Simulation summary

Compound	Space group	Functional	Result	expt.
intermetallic Mg3Rh4Al	I41/amd	phonons alone in r2SCAN, at 300 K	mean free path of electrons at 300 K in r2SCAN, with any correction for spin-orbit coupling 19.8 nm; phonon-limited resistivity at 300 K 5.26 μΩ cm	-
intermetallic RuRh3In4	Cmmm	phonons alone in r2SCAN, at 300 K	mean free path of electrons at 300 K in r2SCAN, with any correction for spin-orbit coupling 60.9 nm; phonon-limited resistivity at 300 K in r2SCAN, with any correction for spin-orbit coupling 4.42 μΩ cm	-
niobium sulfide (Nb5S4)	I4/m	phonons alone in r2SCAN, at 300 K	mean free path of electrons at 300 K in r2SCAN, with any correction for spin-orbit coupling 2.6 nm; phonon-limited resistivity at 300 K in r2SCAN, with any correction for spin-orbit coupling 101.77 μΩ cm	-
intermetallic V2WRe	P42/mmc	the Boltzmann equation for a metal (on r2SCAN's electron-phonon coupling, with PBEsol's spin-orbit correction)	mean free path of electrons at 300 K in r2SCAN, with any correction for spin-orbit coupling 3.5 nm; phonon-limited resistivity at 300 K 35.62 μΩ cm; resistivity at 300 K of a square wire 8 nm wide in r2SCAN, with any correction for spin-orbit coupling 46.0 μΩ cm; Drude lifetime of the electrons at 300 K in r2SCAN, with any correction for spin-orbit coupling 8.5 fs; ratio of the highest to the lowest resistivity by direction in r2SCAN, with any correction for spin-orbit coupling 1.09; phonon-limited resistivity at 300 K along the best direction in r2SCAN, with any correction for spin-orbit coupling 34.63 μΩ cm	-
intermetallic La2Pd4Al5	Fmmm	phonons alone in r2SCAN, at 300 K	mean free path of electrons at 300 K in r2SCAN, with any correction for spin-orbit coupling 6.6 nm; phonon-limited resistivity at 300 K 32.63 μΩ cm	-
cubic Laves phase YRh2	-	phonons alone in r2SCAN, at 300 K	mean free path of electrons at 300 K in r2SCAN, with any correction for spin-orbit coupling 7.0 nm; phonon-limited resistivity at 300 K in r2SCAN, with any correction for spin-orbit coupling 24.49 μΩ cm	-
hafnium zirconium carbide (Hf3ZrC4)	Cmmm	the Boltzmann equation for a metal (on r2SCAN's electron-phonon coupling, with PBEsol's spin-orbit correction)	mean free path of electrons at 300 K in r2SCAN, with any correction for spin-orbit coupling 24.6 nm; phonon-limited resistivity at 300 K 15.62 μΩ cm; resistivity at 300 K of a square wire 8 nm wide in r2SCAN, with any correction for spin-orbit coupling 42.6 μΩ cm; Drude lifetime of the electrons at 300 K in r2SCAN, with any correction for spin-orbit coupling 29.0 fs; ratio of the highest to the lowest resistivity by direction in r2SCAN, with any correction for spin-orbit coupling 1.03; phonon-limited resistivity at 300 K along the best direction in r2SCAN, with any correction for spin-orbit coupling 15.36 μΩ cm	-
nickel scandium nitride (NiSc4N3)	P4/mmm	phonons alone in r2SCAN, at 300 K	mean free path of electrons at 300 K in r2SCAN, with any correction for spin-orbit coupling 14.2 nm; phonon-limited resistivity at 300 K in r2SCAN, with any correction for spin-orbit coupling 17.48 μΩ cm	-
AlZr3N2	P63/mmc	phonons alone in r2SCAN, at 300 K	mean free path of electrons at 300 K in r2SCAN, with any correction for spin-orbit coupling 4.3 nm; phonon-limited resistivity at 300 K 64.63 μΩ cm	-
GaZr4N3	P63/mmc	phonons alone in r2SCAN, at 300 K	mean free path of electrons at 300 K in r2SCAN, with any correction for spin-orbit coupling 5.8 nm; phonon-limited resistivity at 300 K 48.54 μΩ cm	-
intermetallic CuAl2	Cmce	phonons alone in r2SCAN, at 300 K	mean free path of electrons at 300 K in r2SCAN, with any correction for spin-orbit coupling 17.8 nm; phonon-limited resistivity at 300 K 10.62 μΩ cm	CuAl2 (I4/mcm): resistivity = 6.5 μΩ cm (295 K)
palladium telluride (Pd8Te)	I4/mmm	the Boltzmann equation for a metal (on r2SCAN's electron-phonon coupling, with PBEsol's spin-orbit correction)	mean free path of electrons at 300 K in r2SCAN, with any correction for spin-orbit coupling 6.2 nm; phonon-limited resistivity at 300 K in r2SCAN, with any correction for spin-orbit coupling 20.98 μΩ cm; resistivity at 300 K of a square wire 8 nm wide in r2SCAN, with any correction for spin-orbit coupling 30.8 μΩ cm; Drude lifetime of the electrons at 300 K in r2SCAN, with any correction for spin-orbit coupling 13.5 fs; ratio of the highest to the lowest resistivity by direction in r2SCAN, with any correction for spin-orbit coupling 1.19; phonon-limited resistivity at 300 K along the best direction in r2SCAN, with any correction for spin-orbit coupling 18.71 μΩ cm	-
zirconium oxide (Zr3O2)	R-3c	phonons alone in r2SCAN, at 300 K	mean free path of electrons at 300 K in r2SCAN, with any correction for spin-orbit coupling 11.6 nm; phonon-limited resistivity at 300 K in r2SCAN, with any correction for spin-orbit coupling 68.68 μΩ cm	-
Mg2Cu3Zn	P4332	phonons alone in r2SCAN, at 300 K	mean free path of electrons at 300 K in r2SCAN, with any correction for spin-orbit coupling 16.1 nm; phonon-limited resistivity at 300 K 6.17 μΩ cm	-
bismuth indium telluride (BiIn3Te2)	I4/mmm	the Boltzmann equation for a metal (on r2SCAN's electron-phonon coupling, with PBEsol's spin-orbit correction)	mean free path of electrons at 300 K in r2SCAN, with any correction for spin-orbit coupling 6.7 nm; phonon-limited resistivity at 300 K in r2SCAN, with any correction for spin-orbit coupling 29.90 μΩ cm; resistivity at 300 K of a square wire 8 nm wide in r2SCAN, with any correction for spin-orbit coupling 41.3 μΩ cm; Drude lifetime of the electrons at 300 K in r2SCAN, with any correction for spin-orbit coupling 5.9 fs; ratio of the highest to the lowest resistivity by direction 1.78; phonon-limited resistivity at 300 K along the best direction 25.52 μΩ cm	-
MoCr2C	Cmcm	phonons alone in r2SCAN, at 300 K	mean free path of electrons at 300 K in r2SCAN, with any correction for spin-orbit coupling 2.5 nm; phonon-limited resistivity at 300 K 47.24 μΩ cm	-
sodium calcium copper hydride (NaCaCu2H6)	P4/mmm	phonons alone in r2SCAN, at 300 K	mean free path of electrons at 300 K in r2SCAN, with any correction for spin-orbit coupling 24.5 nm; phonon-limited resistivity at 300 K 9.22 μΩ cm	-
molybdenum ruthenium aluminum boride (Mo2RuAl4B2)	Pmmm	phonons alone in r2SCAN, at 300 K	mean free path of electrons at 300 K in r2SCAN, with any correction for spin-orbit coupling 14.3 nm; phonon-limited resistivity at 300 K in r2SCAN, with any correction for spin-orbit coupling 16.21 μΩ cm	-
Cu6Zn2Al	Cmmm	phonons alone in r2SCAN, at 300 K	mean free path of electrons at 300 K in r2SCAN, with any correction for spin-orbit coupling 19.3 nm; phonon-limited resistivity at 300 K 4.24 μΩ cm	-
strontium bismuth oxide (Sr7Bi3O2)	I4/mmm	the Boltzmann equation for a metal (on r2SCAN's electron-phonon coupling, with PBEsol's spin-orbit correction)	mean free path of electrons at 300 K in r2SCAN, with any correction for spin-orbit coupling 6.6 nm; phonon-limited resistivity at 300 K 107.18 μΩ cm; resistivity at 300 K of a square wire 8 nm wide in r2SCAN, with any correction for spin-orbit coupling 133.6 μΩ cm; Drude lifetime of the electrons at 300 K in r2SCAN, with any correction for spin-orbit coupling 13.1 fs; ratio of the highest to the lowest resistivity by direction in r2SCAN, with any correction for spin-orbit coupling 2.63; phonon-limited resistivity at 300 K along the best direction in r2SCAN, with any correction for spin-orbit coupling 85.02 μΩ cm	-
BaSrAu3	Cmcm	the Boltzmann equation for a metal (on r2SCAN's electron-phonon coupling, with PBEsol's spin-orbit correction)	mean free path of electrons at 300 K in r2SCAN, with any correction for spin-orbit coupling 9.0 nm; phonon-limited resistivity at 300 K in r2SCAN, with any correction for spin-orbit coupling 33.40 μΩ cm; resistivity at 300 K of a square wire 8 nm wide in r2SCAN, with any correction for spin-orbit coupling 38.0 μΩ cm; Drude lifetime of the electrons at 300 K in r2SCAN, with any correction for spin-orbit coupling 12.8 fs; ratio of the highest to the lowest resistivity by direction in r2SCAN, with any correction for spin-orbit coupling 1.72; phonon-limited resistivity at 300 K along the best direction in r2SCAN, with any correction for spin-orbit coupling 25.63 μΩ cm	-
iridium tin antimonide (Ir2SnSb)	Pmc21	the Boltzmann equation for a metal (on r2SCAN's electron-phonon coupling, with PBEsol's spin-orbit correction)	mean free path of electrons at 300 K in r2SCAN, with any correction for spin-orbit coupling 13.1 nm; phonon-limited resistivity at 300 K 20.69 μΩ cm; resistivity at 300 K of a square wire 8 nm wide in r2SCAN, with any correction for spin-orbit coupling 23.2 μΩ cm; Drude lifetime of the electrons at 300 K in r2SCAN, with any correction for spin-orbit coupling 18.9 fs; ratio of the highest to the lowest resistivity by direction in r2SCAN, with any correction for spin-orbit coupling 3.85; phonon-limited resistivity at 300 K along the best direction in r2SCAN, with any correction for spin-orbit coupling 11.18 μΩ cm	-
face-centered cubic Ir	-	the Boltzmann equation for a metal (on r2SCAN's electron-phonon coupling, with PBEsol's spin-orbit correction)	mean free path of electrons at 300 K in r2SCAN, with any correction for spin-orbit coupling 7.8 nm; phonon-limited resistivity at 300 K in r2SCAN, with any correction for spin-orbit coupling 5.40 μΩ cm; resistivity at 300 K of a square wire 8 nm wide in r2SCAN, with any correction for spin-orbit coupling 11.0 μΩ cm; Drude lifetime of the electrons at 300 K 8.9 fs; ratio of the highest to the lowest resistivity by direction in r2SCAN, with any correction for spin-orbit coupling 1.00; phonon-limited resistivity at 300 K along the best direction in r2SCAN, with any correction for spin-orbit coupling 5.40 μΩ cm	-
Hf2TiN	Immm	the Boltzmann equation for a metal (on r2SCAN's electron-phonon coupling, with PBEsol's spin-orbit correction)	mean free path of electrons at 300 K in r2SCAN, with any correction for spin-orbit coupling 6.2 nm; phonon-limited resistivity at 300 K in r2SCAN, with any correction for spin-orbit coupling 29.11 μΩ cm; resistivity at 300 K of a square wire 8 nm wide in r2SCAN, with any correction for spin-orbit coupling 25.0 μΩ cm; Drude lifetime of the electrons at 300 K in r2SCAN, with any correction for spin-orbit coupling 12.9 fs; ratio of the highest to the lowest resistivity by direction 2.65; phonon-limited resistivity at 300 K along the best direction 17.56 μΩ cm	-